Computed values

NbWS3Te [P3m1], -2% biaxial strain in the (0001) plane
functional: DFT (LDA)
electronic DOS in a window of about ±0.2 eV centered on the Fermi energy: 0.442 states/eV per atom

Ba2FeNbO6 [Amm2], -0.8% biaxial strain in the (001) plane
functional: DFT-PBE
electronic DOS in a window of about ±0.2 eV centered on the Fermi energy: 0.253 states/eV per atom
degree of spin polarisation around EF: -47.49 %
maximum site-projected spin moment: 3.503 μB
total energy per atom referenced to zero strain: 1.401 meV/atom
average in-plane stress (σxx + σyy)/2 (tensile > 0): -1.736 GPa

MgAg₂SiS₄ [I4̄], +1.5% biaxial strain in the (001) plane
functional: HSE06@PBE
theoretical smallest direct gap: 3.096 eV

W3MoO12 [I4mm], +0.5% biaxial strain in the (001) plane
functional: HSE06@PBE
theoretical band gap: 1.98 eV

ordered Ba₀.₅Ca₀.₅TiO₃ [P4mm]
functional: DFT-PBE
density: 4.765 g/cm3
nearest-neighbor distance averaged over all atoms: 2.039 angstrom
unit-cell edge length a: 3.916 angstrom
Ca-site bond length averaged over the 12 nearest neighbours: 2.796 angstrom

AgCuAl₂ [P2/m], -2.4% biaxial strain in the (001) plane
functional: PET-OMAD-S (machine-learned potential)
remark: without LO-TO splitting
top zone-centre optical mode: 363 1/cm

RhIrO₄ [Cmmm], +1% biaxial strain in the (100) plane
functional: PW91
theoretical band gap: 0.00 eV

Cd₂SO [P4/mmm], +0.5% biaxial strain in the (110) plane
functional: PET-OMat-S (machine-learned potential)
total energy per atom referenced to zero strain: 0.362 meV/atom
average in-plane stress (σxx + σyy)/2 (tensile > 0): 0.671 GPa

zinc-blende CdS [F4̄3m], at 3 GPa
functional: PET-MAD-S 1.6 (machine-learned potential)
ΔH relative to the wurtzite (B4) phase: 4.27 meV/atom

SnPt₂S₃Se₃ [P3m1], +1.5% uniaxial strain along [11-20]
functional: PET-OMat-S+D3(BJ) (machine-learned potential)
remark: doubtful: it relaxed to a cell whose proportions differ from the given one's by over 8%
total energy per atom referenced to zero strain: 1.755 meV/atom
tension-positive uniaxial stress: 1.853 GPa

TaMo [Cmmm], +2.25% biaxial strain in the (100) plane
functional: DFT-r2SCAN
electronic DOS in a window of about ±0.2 eV centered on the Fermi energy: 0.729 states/eV per atom
average vF: 6.446 10⁵ m/s

TiWAl6 [P4/mmm], -1.6% biaxial strain in the (001) plane
functional: DFT-PBE
mean atomic volume: 15.0 Å³/atom

In₂PN [P4̄m2]
functional: PET-OMAD-S (machine-learned potential)
enthalpy of formation: 0.03 eV atom⁻¹

TaS₂, 2D sheet, +1% biaxial strain in its plane
functional: DFT-PBE
lowest optical phonon frequency at Γ (imaginary shown as negative): 213.6 1/cm

α-MnS [Fm3̄m]
functional: SCAN
remark: not the ground state
electronic DOS in a window of about ±0.2 eV centered on the Fermi energy: 0.252 states/eV per atom
average vF: 4.383 10⁵ m/s
degree of spin polarisation around EF: 35.43 %
maximum site-projected spin moment: 4.427 μB
experiment: ordered moment = 5 μB (α, for Mn, low temperature, neutron diffraction)

2H-WTe₂ [P6₃/mmc]
functional: rev-vdW-DF2
electron effective mass m*: 0.42 mₑ

HfCrN₂ [P6̄m2]
functional: r2SCAN+rVV10
remark: doubtful: it includes the strain energy of another functional's geometry
enthalpy of formation: -1.11 eV atom⁻¹

InTe [R3m], on the lattice of InSe
functional: PET-OMat-S+D3(BJ) (machine-learned potential)
elastic modulus C11: 69.41 GPa
elastic modulus C12: 51.83 GPa
elastic modulus C13: 45.12 GPa
elastic modulus C33: 118.8 GPa
elastic modulus C44: -44.51 GPa

Cd₃S₂Se [P3̄m1]
functional: PET-OMat-S (machine-learned potential)
elastic modulus C44: 33.42 GPa
νH: 0.291
longitudinal wave speed cL in a polycrystal: 4.240 km s⁻¹
speed of sound (shear waves, polycrystal): 2.301 km s⁻¹
Debye temperature ΘD from the average sound velocity: 273.7 K

Sn₂Si₄C₅Ge [Pm], +1.2% uniaxial strain along [100]
functional: DFT-r2SCAN
unit-cell edge length a: 4.651 angstrom
unit cell dimension b: 3.176 angstrom
lattice constant c: 10.82 angstrom
density: 5.015 g/cm3
nearest-neighbor distance averaged over all atoms: 1.989 angstrom
minimum first-shell coordination distance d_min of Sn: 2.120 angstrom

TiO₂ [Pca2₁], at 6 GPa
functional: DFT-r2SCAN
theoretical smallest direct gap: 3.156 eV
experiment: TiO2 (anatase, I41/amd) at ambient pressure: smallest direct gap = 3.98 eV (experiment quoted from earlier work)

L12 ScAl₃ [Pm3̄m]
functional: SevenNet-l3i5 (machine-learned potential)
mean atomic volume: 17.4 Å³/atom

PdAuSn₈ [C222], -0.75% biaxial strain in the (001) plane
functional: DFT-PBEsol
remark: doubtful
total energy per atom referenced to zero strain: 1.232 meV/atom

SnSi₂O₆ [C222], +1.6% biaxial strain in the (001) plane
functional: DFT-PBEsol
total energy per atom referenced to zero strain: 2.214 meV/atom
average in-plane stress (σxx + σyy)/2 (tensile > 0): 1.442 GPa